First-principles data

K2Na2SSe in P4mm by DFT (PBEsol) → calculated largest Eg near the Fermi energy 2.191 eV, calculated energy gap between occupied and unoccupied states 2.191 eV
Cd3STe2 in P1, As substituting for Te (site 1 of 4), 1 in 8 by hybrid DFT (HSE06) (remark: doubtful: the k-mesh, or the interpolation on it, may be too coarse) → calculated largest Eg near the Fermi energy 0.829 eV
YSc6InN8 in C2/m, point defect C_N (next to 4 Sc and 2 Y), 1 in 16 by hybrid DFT (HSE06) (remark: doubtful: a hybrid seldom loses a moment, so this one has probably kept a false state from its start) → calculated largest Eg near the Fermi energy 0.621 eV, calculated energy gap between occupied and unoccupied states 0.000 eV, net spin magnetisation per cell 0.000 μB, max. atomic spin moment ms 0.000 μB
Cd6S5Se in P31m, neutral point defect v_Cd (site 2 of 3), 36-atom cell by WC (remark: doubtful: the moment doesn't fit the electron count, so bands are partly filled on this k-mesh) → calculated largest Eg near the Fermi energy 0.971 eV, calculated energy gap between occupied and unoccupied states 0.000 eV
NaGeBiTe3 in P3m1, neutral point defect Ge_i, 24-atom cell by hybrid DFT (HSE06) → calculated largest Eg near the Fermi energy 0.447 eV, calculated energy gap between occupied and unoccupied states 0.000 eV
Y2C3N6 in C2/m, point defect Lu_Y, 1 in 8 by hybrid DFT (HSE06) (remark: doubtful: the cell isn't fully relaxed) → calculated largest Eg near the Fermi energy 3.607 eV, calculated energy gap between occupied and unoccupied states 3.607 eV
α-BiFeO3, point defect K_Bi, 1 in 8 by mBJ → calculated largest Eg near the Fermi energy 1.072 eV, calculated energy gap between occupied and unoccupied states 1.072 eV
Cd4OF6 in P42/nmc, neutral point defect Cd_i, 44-atom cell by RS-DDH → calculated largest Eg near the Fermi energy 3.407 eV, calculated energy gap between occupied and unoccupied states 1.607 eV
In2SeS in P63mc, neutral point defect S_i, 48-atom cell by rVV10 → calculated largest Eg near the Fermi energy 0.248 eV, calculated energy gap between occupied and unoccupied states 0.248 eV
ZrCl2I2 in P2/c, neutral point defect v_Cl, 30-atom cell by HSEsol → calculated largest Eg near the Fermi energy 1.785 eV, calculated energy gap between occupied and unoccupied states 1.044 eV, net spin magnetisation per cell 1 μB, max. atomic spin moment ms 0.563 μB
CdHgSSe in Pmn21, neutral Hg-on-Cd antisite, 32-atom cell by HISS → calculated largest Eg near the Fermi energy 1.177 eV, calculated energy gap between occupied and unoccupied states 1.177 eV
In6NAs5 in P3m1 by B3PW91 → calculated largest Eg near the Fermi energy 0.412 eV, calculated energy gap between occupied and unoccupied states 0.412 eV
Ta2O5 in Pmmn, Sb substituting for Ta, 6.25% Sb by r²SCAN+rVV10 → calculated largest Eg near the Fermi energy 2.785 eV, calculated energy gap between occupied and unoccupied states 2.785 eV [measured: undoped Ta2O5 (phase not stated): band gap 3.9 eV]
KNa2VO4 in I-42m, point defect Cs_Na, 1 in 8 by CAM-B3LYP → calculated largest Eg near the Fermi energy 8.717 eV, calculated energy gap between occupied and unoccupied states 8.717 eV
NiTeO4 in P21/c, point defect F_O (next to 2 Ni and 1 Te), 1 in 24 by hybrid DFT (HSE06) (remark: doubtful) → calculated largest Eg near the Fermi energy 0.799 eV
Ga3AlP4 in P-1, neutral point defect v_Al, 32-atom cell by hybrid DFT (HSE06) (remark: doubtful: a missing or small moment may come from starting with too little spin, or none) → calculated largest Eg near the Fermi energy 0.331 eV, calculated energy gap between occupied and unoccupied states 0.000 eV, net spin magnetisation per cell 0.000 μB, max. atomic spin moment ms 0.000 μB
RuI3, 2D form by DFT (r2SCAN) → calculated largest Eg near the Fermi energy 1.147 eV, calculated energy gap between occupied and unoccupied states 0.000 eV
NbSn3S8, point defect Ta_Nb in a sheet, 1 in 4 by HSE12 → calculated largest Eg near the Fermi energy 0.691 eV
Na3PuO4 in Fmmm by hybrid DFT (HSE06) → calculated largest Eg near the Fermi energy 2.465 eV, calculated energy gap between occupied and unoccupied states 2.465 eV, max. atomic spin moment ms 2.641 μB
Sn2TiO4 in P42/mbc, point defect As_O (next to 1 Sn and 2 Ti), 1 in 16 by hybrid DFT (HSE06) (remark: doubtful: a hybrid seldom loses a moment, so this one has probably kept a false state from its start) → calculated largest Eg near the Fermi energy 0.887 eV, calculated energy gap between occupied and unoccupied states 0.000 eV, net spin magnetisation per cell 0.000 μB, max. atomic spin moment ms 0.000 μB [measured: undoped Sn2TiO4 (P42/mbc): band gap 1.5 eV (powder, surface photovoltage spectroscopy)]
YInV2O8 in I-4m2, point defect Sn_V (site 2 of 2), 1 in 6 by r²SCAN+D3(BJ)-ATM → calculated largest Eg near the Fermi energy 3.145 eV, calculated energy gap between occupied and unoccupied states 0.000 eV
SrAg2GeS4 in I222, point defect Cu_Ag, 1 in 8 by DD-RSH-CAM → calculated largest Eg near the Fermi energy 2.021 eV, calculated energy gap between occupied and unoccupied states 2.021 eV [measured: undoped SrAg2GeS4 (tetragonal Ag2BaGeS4 type, I-42m): band gap 1.73 eV (powder, diffuse reflectance)]
Ge6S3SeTe2 in P1, neutral point defect v_S (5-fold site), 24-atom cell by hybrid DFT (HSE06) → calculated largest Eg near the Fermi energy 0.434 eV, calculated energy gap between occupied and unoccupied states 0.434 eV
Ag2TeI4 in I4/m, As substituting for Te, 1 in 4 by DFT (r2SCAN) → calculated largest Eg near the Fermi energy 1.024 eV, calculated energy gap between occupied and unoccupied states 1.024 eV
In2Te3 in Cm, point defect As_Te (3-fold site), 1 in 21 by DFT (r2SCAN) → calculated largest Eg near the Fermi energy 0.638 eV, calculated energy gap between occupied and unoccupied states 0.000 eV [measured: undoped In2Te3 (α, F-43m): band gap 1.12 eV (thermal gap, Hall effect)]
MgCd5S2Te4 in P1, neutral point defect v_Te (site 2 of 4), 24-atom cell by hybrid DFT (HSE06) → calculated largest Eg near the Fermi energy 1.616 eV, calculated energy gap between occupied and unoccupied states 1.616 eV
Ca3Sb2S4Te2 in C2/m by LC-ωPBE → calculated largest Eg near the Fermi energy 5.649 eV, calculated energy gap between occupied and unoccupied states 5.649 eV
KPO2H2 in C2/c by hybrid DFT (HSE06) → calculated largest Eg near the Fermi energy 6.670 eV, calculated energy gap between occupied and unoccupied states 6.670 eV
chalcopyrite MgSiAs2, point defect Sb_As, 1 in 32 by r²SCAN-L → calculated largest Eg near the Fermi energy 1.442 eV, calculated energy gap between occupied and unoccupied states 1.442 eV [measured: undoped MgSiAs2 (I-42d): band gap 1.83 eV]
GeFCl in P1, neutral point defect v_Cl (2-fold site), 36-atom cell by hybrid DFT (HSE06) → calculated largest Eg near the Fermi energy 1.955 eV, calculated energy gap between occupied and unoccupied states 1.708 eV, net spin magnetisation per cell 1 μB, max. atomic spin moment ms 0.119 μB
alpha-cristobalite GeO2 by hybrid DFT (HSE06) → calculated largest Eg near the Fermi energy 5.496 eV, calculated energy gap between occupied and unoccupied states 5.496 eV [measured: GeO2 (amorphous): optical gap 5.6 eV (absorption edge, fused glass)]
InGa3AlN5 in R3m, neutral In-on-Ga antisite (site 3 of 3), 40-atom cell by AM05 → calculated largest Eg near the Fermi energy 0.963 eV, calculated energy gap between occupied and unoccupied states 0.963 eV